formula & symmetry & system & experimental value & theory & remark & ΔH$_f$ [eV atom⁻¹] \\
\hline
Sn$_2$GeSiO$_8$ & C2/m & - & - & MACE-MPA-0 (machine-learned potential) & - & -2.0 \\
WTiTe$_3$Se & - & free-standing 2D crystal & - & PBE & - & -0.4 \\
GaAl$_2$H$_9$ & P$\bar{3}$m1 & - & - & PBE & - & 0.1 \\
SnP2S6 & R3 & - & - & PBE+D3(BJ) & - & -0.4 \\
ferroelectric orthorhombic hafnium oxide & - & - & HfO2 (P21/c): formation enthalpy = -1145 kJ/mol (298 K, Barin thermochemical tables) & PW91 & doubtful: it includes the strain energy of another functional's geometry & -3.6 \\
Zr3WRu2Si3 & Amm2 & - & - & PET-MAD-S 1.6 (machine-learned potential) & - & -0.9 \\
zinc blende gallium phosphide & - & - & formation enthalpy = -102 kJ/mol (cubic) & revPBE & - & -0.4 \\
K$_8$Ag$_2$Au$_2$BiSb$_3$ & Cm & - & - & PBE & - & -0.4 \\
ScGe2SbSe5 & P3m1 & sheet, 1 layer & - & MACE-MPA-0 (machine-learned potential) & doubtful: it includes the strain energy of another functional's geometry & -0.6 \\
InGa$_3$Al$_2$As$_2$Sb$_4$ & C2 & - & - & MACE-MPA-0 (machine-learned potential) & - & 0.0 \\
scandium niobate (ScNbO$_4$) & I4$_1$/a & - & - & vdW-DF & - & -3.3 \\
SnSi$_2$Ge$_3$N$_8$ & Pm & - & - & PET-OMAD-S (machine-learned potential) & - & -0.4 \\
Cd3Se2S & Imm2 & - & - & r2SCAN & doubtful: it includes the strain energy of another functional's geometry & -0.8 \\
cubic silver oxide & - & - & formation enthalpy = -31.05 kJ/mol (298.15 K) & r2SCAN & - & -0.1 \\
SnSi$_2$O$_6$ & C2 & - & - & SevenNet-l3i5 (machine-learned potential) & - & -2.3 \\
In5GaAsSb5 & Cm & - & - & PET-OMat-S (machine-learned potential) & - & -0.1 \\
PdTe2 & Pa-3 & - & PdTe2 (P-3m1): formation enthalpy = -75.75 kJ/mol (298.15 K, solution calorimetry) & PET-OMAD-S (machine-learned potential) & - & -0.3 \\
C40 niobium disilicide & - & - & formation enthalpy = -138 kJ/mol (298 K) & LDA & doubtful: it includes the strain energy of another functional's geometry & -0.6 \\
LiCd$_3$ & Pm$\bar{3}$m & - & - & MACE-MPA-0 (machine-learned potential) & - & -0.2 \\
Na$_2$SbNbO$_6$ & Fm$\bar{3}$m & - & - & SevenNet-0 (machine-learned potential) & - & -2.0 \\
tetragonal silver gallium sulfide & - & - & formation enthalpy = -302.8 kJ/mol (298 K, EMF) & PBE & - & -0.5 \\
Al$_3$GaN$_4$ & P$\bar{4}$3m & - & - & PET-OMat-S (machine-learned potential) & - & -1.2 \\
W$_2$MoS$_6$ & Cm & - & - & optB88-vdW & doubtful: it includes the strain energy of another functional's geometry & -1.0 \\
WGeSi & I4mm & - & - & PBE & - & -0.1 \\
HfZrSn$_2$Se$_8$ & - & free-standing 2D crystal & - & r2SCAN & - & -0.9 \\
arsenic trisulfide (As$_2$S$_3$) & P$\bar{1}$ & - & As2S3 (amorphous): formation enthalpy = -66.9 kJ/mol (298.15 K) & PBE+D2 & doubtful: it includes the strain energy of another functional's geometry & -0.1 \\
Bi2Te2Se & P2/m & - & Bi2Te2Se (R-3m): formation enthalpy = -102 kJ/mol (at 298 K, by electromotive force measurements) & MACE-MPA-0+D3(BJ) (machine-learned potential) & - & -0.3 \\
Au$_3$Li$_2$Rb & P$\bar{3}$m1, #164 & - & - & PET-MAD-S 1.6 (machine-learned potential) & - & -0.4 \\
InGaS3 & Cm & - & - & r2SCAN+D3(BJ) & doubtful: it includes the strain energy of another functional's geometry & -0.8 \\
α-molybdenum disilicide & - & - & formation enthalpy = -31.48 kcal/mol (298 K) & AM05 & doubtful: it includes the strain energy of another functional's geometry & -0.7 \\
niobium phosphide (NbP) & I4$_1$md & - & - & PET-MAD-S 1.6 (machine-learned potential) & - & -1.1 \\
Cs3OI & P63/mmc & - & - & LDA & - & -1.8 \\